DFT results

crystal  symmetry  case  expt.  functional  remark  V/N [Å³/atom]
Li2Pd3SeO8  R-3m  -  -  DFT-PBE  -  12
rutile GeO2  P42/mnm  -  volume = 9.21 Å³/atom (diffraction)  PW91  -  10
orthorhombic ZrGeSi  #43  at 1.5 GPa  -  CHGNet 0.3.0 (machine-learned potential)  doubtful: it relaxed to a cell whose proportions differ from the given one's by over 8%  17
tetragonal InCsS2  #122  -  -  PET-OMAD-S (machine-learned potential)  -  31
rock-salt BaTe  -  -  volume = 42.62 Å³/atom (diffraction)  DFT-PBE  -  44
monoclinic BaPI  #9  ε_biax = +2.4% in the (100) plane  -  DFT-PBEsol  -  35
hausmannite (Mn3O4)  -  ε_[001] = -2.25%, uniaxial  unstrained Mn3O4 (I41/amd): volume = 11.22 Å³/atom (diffraction)  MACE-MPA-0 (machine-learned potential)  not the ground state  12
rhombohedral ordered Ga0.2Al0.8As  #160  ε_biax = -0.5% in the (11-20) plane  -  PET-OMat-S (machine-learned potential)  -  23